antifluorite Rb₂Se (Fm3̄m), -1.5% (001) biaxial strain by LDA (remark: doubtful) -> harmonic average of the effective mass of holes over crystal directions 2.148 m₀
CdGeN₂ (R3̄m) by PBE+rVV10L+U -> conduction-band effective mass 0.11 m₀
beta-NaN₃, +1% uniaxial deformation along [0001] by LDA -> calculated minimum direct band gap 4.243 eV
BN (P6̄m2) by PBE+rVV10L -> calculated energy gap 4.32 eV [measured: optical gap = 6.04 eV (deep-UV cryogenic micro-photoluminescence of the exciton)]
cubic BP, -1% uniaxial deformation along [111] by PBEsol -> calculated energy gap 1.03 eV [measured: unstrained BP (adamantine, F-43m): band gap = 2.0 eV (300 K)]
CsNaF₂ (P4/mmm) by PBEsol -> density 3.722 g/cc, mean NN distance 2.769 Å, average distance from Cs to its 6 nearest neighbors 2.786 Å, average distance from Na to its 6 nearest neighbors 2.786 Å
Cr₃Sn (Pm3̄n) by PET-OMAD-S (machine-learned potential) -> average volume per atom 13.2 Å³/atom
HfSiC₂ (P3m1), at p = 4 GPa by AM05 -> calculated energy gap 1.17 eV